DFT results

Compound & Space group & Case & Theory & Atomic volume [Å³ per atom] & lab value \\
\hline
PtSiCSn & P3m1 & under an applied pressure of 12 GPa & DFT (PBE) & 15.3 & - \\
AlN & - & - & DFT (r2SCAN) & 10.4 & volume = 10.43 Å³/atom (diffraction) \\
Pb$_{4}$Ge$_{5}$C & R3m & - & PET-MAD-S 1.6 (machine-learned potential) & 28.1 & - \\
In2Al2SbAs3 & R3m & - & PET-OMAD-S (machine-learned potential) & 27.1 & - \\